First-principles data

| formula | symmetry | case | theory | bulk modulus [GPa] | experiment |
|---|---|---|---|---|---|
| Co | #225 | - | DFT (r2SCAN) | 208 | bulk modulus 187 GPa (fcc) |
| ordered Sr0.5Ca0.5ZrO3 | #65 | - | SevenNet-0+D3(BJ) (machine-learned potential) | 152 | - |
| L12 Cu3Ag | - | - | DFT-PBEsol | 151 | - |
| InAl2As3 | #156 | - | RPBE | 56 | - |
| rock salt ScN | - | - | revPBE | 191 | bulk modulus 221 GPa (powder, synchrotron XRD in a diamond anvil cell to 53.9 GPa) |
| Cs2InScBr6 | #225 | - | DFT-PBE | 20 | - |
| GaAl2N3 | #156 | - | DFT-PBE | 187 | - |
| Sc5GaN6 | #12 | - | DFT-PBEsol | 212 | - |
| LiRhO2 | #166 | keeping the LiCoO2 lattice | MACE-MPA-0 (machine-learned potential) | 239 | - |
| GaAlSb2 | Pmn21 | - | DFT-PBE | 47 | - |
| Ni | - | - | DFT-PBE | 196 | bulk modulus 190 GPa (adiabatic) |
| Zr3Ti3MoN7 | Cm | - | MACE-MPA-0 (machine-learned potential) | 250 | - |